Calculated properties

* Ti₃WAu₂ in P4/mmm: MACE-MPA-0 (machine-learned potential) c44 70.35 GPa, Poisson's ratio (Hill) 0.337, polycrystalline P-wave velocity 4.292 km/s, shear sound speed (polycrystalline) 2.127 km/s, Debye temperature from elastic constants 276.3 K
* BaSrPb in F4̄3m: r2SCAN meta-GGA c44 9.69 GPa, Poisson's ratio (Hill) 0.267, polycrystalline P-wave velocity 2.788 km/s, shear sound speed (polycrystalline) 1.572 km/s, Debye temperature from elastic constants 143.8 K
* WTaNbRu3 in P4mm: MACE-MPA-0 (machine-learned potential) c44 51.34 GPa, Poisson's ratio (Hill) 0.343, polycrystalline P-wave velocity 4.739 km/s, shear sound speed (polycrystalline) 2.317 km/s, Debye temperature from elastic constants 309.1 K
* Cd2HgS2Te in P3m1: Stillinger-Weber (force field) c44 24.01 GPa, Poisson's ratio (Hill) 0.298, polycrystalline P-wave velocity 3.769 km/s, shear sound speed (polycrystalline) 2.021 km/s, Debye temperature from elastic constants 222.4 K
* Sc₄PdNi₂Cu in R3̄m: MACE-MPA-0 (machine-learned potential) c44 43.03 GPa, Poisson's ratio (Hill) 0.316, polycrystalline P-wave velocity 5.162 km/s, shear sound speed (polycrystalline) 2.678 km/s, Debye temperature from elastic constants 347.8 K
* ordered SnS₀.₂₅Se₀.₂₅Te₀.₅ in R3̄m: GGA-PBEsol c44 50.61 GPa, Poisson's ratio (Hill) 0.253, polycrystalline P-wave velocity 3.857 km/s, shear sound speed (polycrystalline) 2.218 km/s, Debye temperature from elastic constants 242.1 K
* TiAlC in P4/nmm: PET-MAD-S 1.6 (machine-learned potential) c44 107.6 GPa, Poisson's ratio (Hill) 0.222
* Sr3GeN3 in R-3: PET-MAD-S 1.6 (machine-learned potential) c44 44.16 GPa, Poisson's ratio (Hill) 0.259, polycrystalline P-wave velocity 5.059 km/s, shear sound speed (polycrystalline) 2.884 km/s, Debye temperature from elastic constants 358.4 K
* LaMgNi₂Ga₂ in P3̄m1: PET-OMat-S (machine-learned potential) c44 36.03 GPa, Poisson's ratio (Hill) 0.304, polycrystalline P-wave velocity 4.502 km/s, shear sound speed (polycrystalline) 2.388 km/s, Debye temperature from elastic constants 301.6 K
* Zr2WMo in P4mm: PET-OMat-S (machine-learned potential) c44 51.41 GPa, Poisson's ratio (Hill) 0.329, polycrystalline P-wave velocity 4.453 km/s, shear sound speed (polycrystalline) 2.248 km/s, Debye temperature from elastic constants 280.4 K
* AlN: PET-OMAD-S (machine-learned potential) c44 104.1 GPa, Poisson's ratio (Hill) 0.248, empirically estimated Vickers hardness 17.68 GPa, polycrystalline P-wave velocity 10.36 km/s, shear sound speed (polycrystalline) 6.000 km/s, Debye temperature from elastic constants 906.4 K; vs experiment: C44 118 GPa (hexagonal, single crystal, 298 K), Poisson's ratio 0.25 (ceramic, hot-pressed), Knoop hardness 1230 kgf/mm², or 12.06 GPa (hexagonal, load 1 kgf), longitudinal speed of sound 10570 m/s, transverse speed of sound 6280 m/s, or 6.28 km/s (ceramic), Debye temperature 950 K
* AgCuNi₂O₄ in P6̄m2: PET-OMat-S (machine-learned potential) c44 12.79 GPa, Poisson's ratio (Hill) 0.379, polycrystalline P-wave velocity 5.174 km/s, shear sound speed (polycrystalline) 2.284 km/s, Debye temperature from elastic constants 339.9 K
* RuPtAgAl in F-43m: HSE06 hybrid DFT c44 86.06 GPa, Poisson's ratio (Hill) 0.358, polycrystalline P-wave velocity 4.817 km/s, shear sound speed (polycrystalline) 2.268 km/s, Debye temperature from elastic constants 309.9 K
* ordered W₀.₂₅Mo₀.₇₅N in P3m1: PET-OMat-S (machine-learned potential) c44 42.00 GPa, Poisson's ratio (Hill) 0.398, polycrystalline P-wave velocity 6.113 km/s, shear sound speed (polycrystalline) 2.518 km/s, Debye temperature from elastic constants 372.4 K
* ZrNbAlC in P63mc: MACE-MPA-0 (machine-learned potential) c44 91.02 GPa, Poisson's ratio (Hill) 0.257, polycrystalline P-wave velocity 6.598 km/s, shear sound speed (polycrystalline) 3.773 km/s, Debye temperature from elastic constants 495.8 K
* PbNb₂GaSb₂ in P4̄m2: PET-OMat-S (machine-learned potential) c44 66.31 GPa, Poisson's ratio (Hill) 0.259, polycrystalline P-wave velocity 4.492 km/s, shear sound speed (polycrystalline) 2.562 km/s, Debye temperature from elastic constants 305.6 K
* MgZn₂Se₃ in P3̄m1: MACE-MPA-0 (machine-learned potential) c44 33.43 GPa, Poisson's ratio (Hill) 0.278, polycrystalline P-wave velocity 4.581 km/s, shear sound speed (polycrystalline) 2.539 km/s, Debye temperature from elastic constants 311.4 K
* CaPb₄Se₅ in I4/m: PET-OMat-S (machine-learned potential) c44 15.22 GPa, highest phonon frequency at q = 0 for the cell used in the calculation 162.9 cm⁻¹, Poisson's ratio (Hill) 0.272, polycrystalline P-wave velocity 3.339 km/s, shear sound speed (polycrystalline) 1.870 km/s, Debye temperature from elastic constants 200.8 K
* RuNiZnGa in F-43m: HSE06 hybrid DFT c44 111.8 GPa, Poisson's ratio (Hill) 0.298, polycrystalline P-wave velocity 5.668 km/s, shear sound speed (polycrystalline) 3.040 km/s, Debye temperature from elastic constants 433.7 K
* Cu₃AuZn₄ in P4/mmm: PET-MAD-S 1.6 (machine-learned potential) c44 77.85 GPa, Poisson's ratio (Hill) 0.379
* SbPO₅ in P4/nmm: SevenNet-0 (machine-learned potential) c44 61.03 GPa, highest phonon frequency at q = 0 for the cell used in the calculation 1058 cm⁻¹, Poisson's ratio (Hill) 0.265, polycrystalline P-wave velocity 7.372 km/s, shear sound speed (polycrystalline) 4.168 km/s, Debye temperature from elastic constants 604.7 K
* BaCaSn in P4/nmm: PET-OMat-S (machine-learned potential) c44 13.13 GPa, Poisson's ratio (Hill) 0.244, polycrystalline P-wave velocity 3.233 km/s, shear sound speed (polycrystalline) 1.882 km/s, Debye temperature from elastic constants 182.7 K
* Cu3VO3Te in R3m: GGA-PBEsol c44 0.34 GPa
* ScRu₂P₂ in I4/mmm: MACE-MPA-0 (machine-learned potential) c44 34.27 GPa, Poisson's ratio (Hill) 0.339, polycrystalline P-wave velocity 6.016 km/s, shear sound speed (polycrystalline) 2.967 km/s, Debye temperature from elastic constants 402.6 K
* TaVGe in P4/nmm: MACE-MPA-0 (machine-learned potential) (remark: doubtful: the cell is unstable against strain in DFT) c44 76.82 GPa, Poisson's ratio (Hill) 0.323
* SrPdSi₃ in I4mm: PET-OMAD-S (machine-learned potential) c44 55.37 GPa, Poisson's ratio (Hill) 0.294, polycrystalline P-wave velocity 5.372 km/s, shear sound speed (polycrystalline) 2.901 km/s, Debye temperature from elastic constants 366.7 K; vs experiment: Debye temperature 359 K (polycrystal, calorimetric, low-temperature heat capacity)
* WPt₃In₂ in P4/mmm: PET-OMat-S (machine-learned potential) c44 25.81 GPa, Poisson's ratio (Hill) 0.394, polycrystalline P-wave velocity 3.675 km/s, shear sound speed (polycrystalline) 1.535 km/s, Debye temperature from elastic constants 200.0 K
* PtCuAl₄ in R3̄m: MACE-MPA-0 (machine-learned potential) c44 41.66 GPa, Poisson's ratio (Hill) 0.317, polycrystalline P-wave velocity 5.158 km/s, shear sound speed (polycrystalline) 2.669 km/s, Debye temperature from elastic constants 347.3 K
* ZrSn3S8 in R-3m: PET-MAD-S 1.6 (machine-learned potential) c44 23.91 GPa, Poisson's ratio (Hill) 0.245, polycrystalline P-wave velocity 4.433 km/s, shear sound speed (polycrystalline) 2.576 km/s, Debye temperature from elastic constants 295.6 K
* CuHg2GaS4 in I-42m: PET-OMat-S (machine-learned potential) c44 32.20 GPa, highest phonon frequency at q = 0 for the cell used in the calculation 299.2 cm⁻¹, Poisson's ratio (Hill) 0.324, polycrystalline P-wave velocity 3.857 km/s, shear sound speed (polycrystalline) 1.968 km/s, Debye temperature from elastic constants 231.6 K
* Ta₂W₃Ti₄ in P3̄m1: MACE-MPA-0 (machine-learned potential) c44 23.43 GPa, Poisson's ratio (Hill) 0.404, polycrystalline P-wave velocity 3.926 km/s, shear sound speed (polycrystalline) 1.574 km/s, Debye temperature from elastic constants 208.2 K
* NaMg2AlS4 in I-42m: PET-OMat-S (machine-learned potential) c44 27.28 GPa, Poisson's ratio (Hill) 0.345, polycrystalline P-wave velocity 5.880 km/s, shear sound speed (polycrystalline) 2.861 km/s, Debye temperature from elastic constants 335.5 K